DFT results

Ag4 In4 S3 Se5 [P1], +1% (001) biaxial strain | mBEEF | calculated energy band gap 0.84 eV
defect chalcopyrite cobalt thiogallate, ↑↑ spin arrangement | HSE06 | calculated energy band gap 2.69 eV
Ce1 Ir3 [R-3m] | BEEF-vdW | calculated energy band gap 0.00 eV [measured: band gap 0 eV (a metal, no gap)]
C<sub>8</sub>H<sub>4</sub>N<sub>2</sub>S<sub>2</sub> [P2<sub>1</sub>/c] | DD-r2SCANH | calculated energy band gap 4.86 eV
Ca1 O4 Ti2 [Cmcm], strained +4.5% in shear between [100] and [001] | GGA-PBEsol | calculated energy band gap 0.00 eV
AuSi4As2 [C2/m] | mBEEF | calculated energy band gap 0.00 eV
As1 Ta1 Te1 [Immm] | HSE06 | calculated energy band gap 0.00 eV
Au1 Cr3 [Cmmm] | HSE06 (remark: not the ground state; doubtful) | calculated energy band gap 0.00 eV
PbSb2O6 [P-31m], at 7.5 GPa | GLLB-SC | calculated energy band gap 3.10 eV [measured: PbSb2O6 (P-31m) at ambient pressure: band gap 3.54 eV (powder, UV-vis diffuse reflectance)]
Al6 As5 Sb1 [R3] | HLE17 | calculated energy band gap 1.90 eV
Fe4 O13 Sb5 [P-1] | GGA-PBEsol (remark: not the ground state) | calculated energy band gap 0.00 eV
Cr2 Mg2 O7 [C2/m], ↑↑ spin arrangement | BLYP+U | calculated energy band gap 0.22 eV